{"compound": "BeZnO2", "space_group": "I-42d", "system": "(110) surface, 9.1 Å film", "method": "HSE06@PBE", "calculated minimum direct band gap [eV]": 4.566}
{"compound": "wurtzite CdS", "lab value": "formation enthalpy = -162 kJ/mol (α (hexagonal), 298 K)", "method": "DFT-r2SCAN", "remark": "doubtful: it includes the strain energy of another functional's geometry", "ΔHf [eV per atom]": -0.8}
{"compound": "rhombohedral FLaO", "system": "neutral Cu in an interstitial position (Cu_i), 24-atom cell, chemical potentials of the pure elements", "method": "WC", "remark": "doubtful: it includes the strain energy of another functional's geometry", "formation energy E_f [eV]": 4.1}
{"compound": "O5Ta2", "space_group": "#65", "system": "(010) surface plane, t_film = 19.5 Å", "lab value": "O5Ta2 (phase not stated): electron affinity = 3.3 eV", "method": "HSE06@PBE", "electron affinity χ [eV]": 4.0}
{"compound": "rock-salt CaO", "space_group": "#225", "system": "(110) surface plane, t_film = 13.3 Å", "method": "vdW-DF", "ionization energy [eV]": 3.3}
{"compound": "Al6As5Sb", "space_group": "#156", "system": "Sn incorporated on the As sublattice (Sn_As) (site 2 of 5), 1 out of 20", "method": "DFT-HSE06", "calculated E_gap (HOMO-LUMO) [eV]": 0.000}
{"compound": "K2PdCl4", "space_group": "P4/mmm", "system": "Na substituting for K, 1 in 8", "lab value": "undoped K2PdCl4 (P4/mmm): optical gap = 1.83 eV (single crystal, 8 K, optical absorption)", "method": "DFT (LDA)", "calculated widest gap in the density of states around EF [eV]": 1.767, "calculated E_gap (HOMO-LUMO) [eV]": 1.261}
{"compound": "F2Sr", "system": "(111)-cut slab, slab thickness of about 10 Å", "method": "DFT-r2SCAN", "electron affinity χ [eV]": 1.0}